When Hf2TaSe6 [R-3] (-0.8% biaxial strain in the (0001) plane) is calculated with HSE06+D3(BJ), the theoretical band gap is 0.00 eV. When ordered In0.8Ga0.2N [I-4] (+2.4% biaxial strain in the (001) plane, other dimensions held) is calculated with HSE12, the theoretical band gap is 0.98 eV. In the lab, In0.8Ga0.2N (alloy, P63mc) shows a band gap of 0.98 eV (film, 10 K, photoluminescence). We ran HSE06 on ordered Ti2Ru3BiSb0.5As0.5 [Cm] (-2% biaxial strain in the (001) plane) and found that its theoretical band gap is 0.70 eV. When CaHfO3 [P6_3/mmc] is calculated with HSE06, the theoretical band gap is 5.21 eV.